Formula, Symmetry, Case, Theory, Remark, Result, observed
K₄Au₂PBi, Amm2, -2% strain applied along the [100] axis, hybrid DFT (HSE06), -, cell parameter a 6.530 Å; b-axis lattice constant 10.34 Å; lattice parameter c 7.712 Å; calculated density 5.043 g cm⁻³; average nearest-neighbor distance 2.955 Å; minimum first-shell distance around K 3.424 Å, -
IrBa₃O₆, C2/m, +2.4% (010) biaxial strain, hybrid DFT (HSE06), -, cell parameter a 10.72 Å; b-axis lattice constant 5.938 Å; lattice parameter c 6.449 Å; calculated density 6.777 g cm⁻³; average nearest-neighbor distance 2.145 Å; minimum first-shell distance around Ir 1.936 Å, -
Cd₂Zr, I4₁/amd, -1.5% (001) biaxial strain, DFT (r2SCAN), -, cell parameter a 4.307 Å; lattice parameter c 27.36 Å; calculated density 8.275 g cm⁻³; average nearest-neighbor distance 3.045 Å; minimum first-shell distance around Cd 3.045 Å; distance from Cd to its farthest first-shell neighbor 3.157 Å, -
half-Heusler SnNiZr, -, -, DFT (PBEsol), -, cell parameter a 6.070 Å; calculated density 7.978 g cm⁻³; average nearest-neighbor distance 2.628 Å, "a = 6.115 Å (powder X-ray diffraction), density 7.81 g/cm³ (MgAgAs type, X-ray density, X-ray powder diffraction)"
Ag₂SrGeS₃Se, P2₁, -, hybrid DFT (HSE06), -, cell parameter a 7.118 Å; b-axis lattice constant 6.856 Å; lattice parameter c 7.771 Å; calculated density 4.827 g cm⁻³; average nearest-neighbor distance 2.414 Å; cell angle beta (conventional cell) 90.80 deg, -
CB₄Cl₆O, R3m, -, r2SCAN+rVV10, -, cell parameter a 10.78 Å; lattice parameter c 7.395 Å; calculated density 1.902 g cm⁻³; average nearest-neighbor distance 1.616 Å, "a = 11.15, c = 7.586 Å (292 K, diffraction)"
W₂TaS₆, Cm, +1.6% strain applied along the [010] axis, r2SCAN+D3(BJ), -, cell parameter a 12.24 Å; b-axis lattice constant 3.281 Å; lattice parameter c 9.608 Å; calculated density 7.400 g cm⁻³; average nearest-neighbor distance 2.412 Å; minimum first-shell distance around Ta 2.444 Å, -
MoTiN₂, P6₃/mmc, -, DFT (r2SCAN), -, cell parameter a 2.862 Å; lattice parameter c 11.11 Å; calculated density 7.239 g cm⁻³; average nearest-neighbor distance 2.156 Å; minimum first-shell distance around N 2.152 Å; distance from N to its farthest first-shell neighbor 2.165 Å, -
Mn₅WSc₄, P4/mmm, spin-paired calculation, DFT (PBEsol), -, cell parameter a 3.039 Å; lattice parameter c 15.74 Å; calculated density 7.293 g cm⁻³; average nearest-neighbor distance 2.637 Å, -
kyanite (Al2SiO5), P-1, -0.8% uniaxial strain along [100], DFT (r2SCAN), -, cell parameter a 5.524 Å; b-axis lattice constant 7.126 Å; lattice parameter c 7.867 Å; calculated density 3.690 g cm⁻³; average nearest-neighbor distance 1.717 Å; minimum first-shell distance around O 1.621 Å, "Al2SiO5 (P-1): a = 7.12, b = 7.848, c = 5.574 Å (single crystal, single-crystal X-ray diffraction, on the paper's own axes); unstrained Al2SiO5 (kyanite, P-1): density 3.68 g/cm³ (single crystal)"
ordered MnSi₀.₅Ge₀.₅, P2₁, -0.8% (001) biaxial strain, DFT (PBEsol), -, cell parameter a 4.519 Å; b-axis lattice constant 4.518 Å; lattice parameter c 4.581 Å; calculated density 7.479 g cm⁻³; average nearest-neighbor distance 2.298 Å; minimum first-shell distance around Ge 2.323 Å, -
ordered HfSSe₀.₇₅Te₀.₂₅, P3m1, -, r2SCAN+D3(BJ), -, cell parameter a 3.702 Å; lattice parameter c 24.50 Å; calculated density 6.891 g cm⁻³; average nearest-neighbor distance 2.605 Å, -
α-Ti, P6₃/mmc, -, DFT (r2SCAN), -, cell parameter a 2.935 Å; lattice parameter c 4.641 Å; calculated density 4.593 g cm⁻³; average nearest-neighbor distance 2.873 Å; minimum first-shell distance around Ti 2.873 Å; distance from Ti to its farthest first-shell neighbor 2.935 Å, "a = 2.951 Å (alpha, hcp, powder, XRD), density 4.5 g/cm³ (298 K)"
NiSi, Pmmn, -, DFT (r2SCAN), -, cell parameter a 2.969 Å; b-axis lattice constant 3.266 Å; lattice parameter c 4.668 Å; calculated density 6.368 g cm⁻³; average nearest-neighbor distance 2.333 Å; minimum first-shell distance around Si 2.333 Å, "a = 3.027 Å (powder XRD, on the paper's own axes); NiSi (Pnma): density 5.99 g/cm³"
PdCoSrO₆, P-31m, +2% strain applied along the [0001] axis, DFT (r2SCAN), -, cell parameter a 4.975 Å; lattice parameter c 11.09 Å; calculated density 4.877 g cm⁻³; average nearest-neighbor distance 1.963 Å; minimum first-shell distance around Co 1.844 Å; distance from Co to its farthest first-shell neighbor 1.844 Å, -
θ-TaN, P-6m2, -, DFT (r2SCAN), -, cell parameter a 2.941 Å; lattice parameter c 2.889 Å; calculated density 14.96 g cm⁻³; average nearest-neighbor distance 2.229 Å; minimum nearest-neighbour distance for Ta 2.229 Å, "a = 2.94, c = 2.89 Å (single crystal, single-crystal XRD); TaN (phase not stated): density 14.1 g/cm³ (X-ray density)"
BiSbSe₃, C2/m, -, HSE06+D3, -, cell parameter a 14.75 Å; b-axis lattice constant 3.977 Å; lattice parameter c 9.875 Å; calculated density 6.534 g cm⁻³; average nearest-neighbor distance 2.649 Å; cell angle beta (conventional cell) 94.97 deg, -
Co5Ni3, Cmmm, +2.25% uniaxial strain along [100], DFT (r2SCAN), -, cell parameter a 7.085 Å; b-axis lattice constant 7.075 Å; lattice parameter c 3.407 Å; calculated density 9.155 g cm⁻³; average nearest-neighbor distance 2.445 Å; minimum first-shell distance around Ni 2.438 Å, -
Ir₂MnTa, P4/mmm, ferromagnetic alignment, DFT (PBEsol), -, cell parameter a 3.875 Å; lattice parameter c 3.765 Å; calculated density 18.22 g cm⁻³; average nearest-neighbor distance 2.701 Å, -
BaCu2O2, I41/amd, -, DFT (r2SCAN), -, cell parameter a 5.726 Å; calculated density 5.970 g cm⁻³; average nearest-neighbor distance 1.992 Å; distance from Ba to its farthest first-shell neighbor 2.865 Å, "a = 5.722, c = 10.064 Å (diffraction)"
WO3, P-421m, -2.4% uniaxial strain along [001], DFT (r2SCAN), doubtful: the cell's symmetry or starting geometry may have kept it from a lower structure, cell parameter a 7.699 Å; calculated density 6.840 g cm⁻³; average nearest-neighbor distance 1.821 Å; minimum first-shell distance around W 1.791 Å; distance from W to its farthest first-shell neighbor 2.072 Å; ⟨ε_⊥⟩ 1.405 %, "unstrained WO3 (P21/c): density 7.16 g/cm³ (crystalline, approximate)"
orthorhombic PbCsBr₃, -, +1% strain applied along the [001] axis, DFT (r2SCAN), -, cell parameter a 9.811 Å; b-axis lattice constant 4.603 Å; lattice parameter c 17.11 Å; calculated density 4.984 g cm⁻³; average nearest-neighbor distance 3.118 Å; minimum first-shell distance around Pb 2.870 Å, "PbCsBr3 (Pnma): a = 8.258 Å (powder XRD, on the paper's own axes); unstrained PbCsBr3 (orthorhombic, Pnma): density 4.87 g/cm³ (300 K)"
NiZr₃O, Cmcm, -, DFT (r2SCAN), -, cell parameter a 3.336 Å; b-axis lattice constant 10.95 Å; lattice parameter c 8.788 Å; calculated density 7.212 g cm⁻³; average nearest-neighbor distance 2.366 Å; minimum first-shell distance around Zr 2.290 Å, -
PtPdLa₂Ge₂N₂, P-4m2, -, DFT (r2SCAN), -, cell parameter a 4.007 Å; lattice parameter c 8.782 Å; calculated density 8.865 g cm⁻³; average nearest-neighbor distance 2.152 Å; minimum first-shell distance around Ge 1.886 Å; distance from Ge to its farthest first-shell neighbor 1.886 Å, -
Al₄Cu₄NiCo, Cm, at p = 4.5 GPa, DFT (r2SCAN), -, cell parameter a 11.46 Å; b-axis lattice constant 3.973 Å; lattice parameter c 6.583 Å; calculated density 6.344 g cm⁻³; average nearest-neighbor distance 2.377 Å; minimum first-shell distance around Al 2.271 Å, -
Sn₃Rh₅, Cmmm, -3.6% (001) biaxial strain, DFT (r2SCAN), -, cell parameter a 7.082 Å; b-axis lattice constant 8.117 Å; lattice parameter c 4.299 Å; calculated density 11.70 g cm⁻³; average nearest-neighbor distance 2.658 Å; minimum first-shell distance around Rh 2.624 Å, -
C₃₂H₂₂CuN₈O₄S₄, P1, -, rVV10, -, cell parameter a 6.772 Å; b-axis lattice constant 10.43 Å; lattice parameter c 11.85 Å; calculated density 1.634 g cm⁻³; average nearest-neighbor distance 1.208 Å; minimum first-shell distance around S 1.739 Å, "a = 6.966, b = 10.574, c = 12.026 Å (single crystal, 293 K, single-crystal X-ray diffraction, on the paper's own axes)"
3R-TaS₂, -, +1% (0001) biaxial strain, r2SCAN+D3(BJ), -, cell parameter a 3.354 Å; lattice parameter c 18.26 Å; calculated density 6.861 g cm⁻³; average nearest-neighbor distance 2.475 Å; minimum first-shell distance around S 2.474 Å; distance from S to its farthest first-shell neighbor 2.477 Å, "unstrained TaS2 (3-layer polytype, R3m): a = 3.32, c = 17.94 Å (powder X-ray diffraction); unstrained TaS2 (phase not stated): density 6.86 g/cm³"
ordered Hf₀.₅Zr₀.₅Mn₂, F-43m, ferromagnetic alignment, DFT (PBEsol), -, cell parameter a 6.902 Å; calculated density 9.888 g cm⁻³; average nearest-neighbor distance 2.579 Å, -
Cu₂SiSe₃, Cc, -, DFT (PBEsol), -, cell parameter a 6.641 Å; b-axis lattice constant 11.64 Å; lattice parameter c 6.663 Å; calculated density 5.336 g cm⁻³; average nearest-neighbor distance 2.322 Å; cell angle beta (conventional cell) 108.7 deg, "a = 6.669, b = 11.797, c = 6.633 Å (single crystal, single-crystal X-ray diffraction, on the paper's own axes), density 5.15 g/cm³ (β, monoclinic)"
C₁₀H₁₀F₆IN₂P, C2/m, -, HSE06+D3, -, cell parameter a 13.63 Å; b-axis lattice constant 6.717 Å; lattice parameter c 8.261 Å; calculated density 1.959 g cm⁻³; average nearest-neighbor distance 1.261 Å; cell angle beta (conventional cell) 105.4 deg, "a = 13.683, b = 6.749, c = 8.405 Å (single crystal, 170 K, single-crystal X-ray diffraction, on the paper's own axes)"
MoNbS₂Se₂, R3m, at p = 3 GPa, r2SCAN+rVV10, -, cell parameter a 3.295 Å; lattice parameter c 36.17 Å; calculated density 6.020 g cm⁻³; average nearest-neighbor distance 2.470 Å; mean bond length between the Mo site and its 6 nearest neighbours 2.473 Å, -